DFT results

PBEsol predicts that chalcopyrite ZnGeP2 (+1% uniaxial strain along [001]) has a theoretical smallest direct gap of 1.364 eV. As measured, unstrained ZnGeP2 (chalcopyrite, I-42d) has a smallest direct gap of 2.37 eV (300 K, A transition, pseudodirect material). PBEsol gives fluorite CeO2 (+3% shear strain between [110] and [001]) a theoretical band gap of 1.90 eV. Experiment gives unstrained CeO2 (fluorite, Fm-3m) a band gap of 3.2 eV (single crystal, UV-visible absorption). PBEsol gives CoRh2O4 (Fd-3m) a theoretical band gap of 0.32 eV. PBE gives AuAlTe2 (I4/mcm) (on the lattice of AuGaTe2) a mean distance to the nearest neighbour of 2.833 Å and a mean distance from the Al site to its 4 nearest neighbours of 2.685 Å.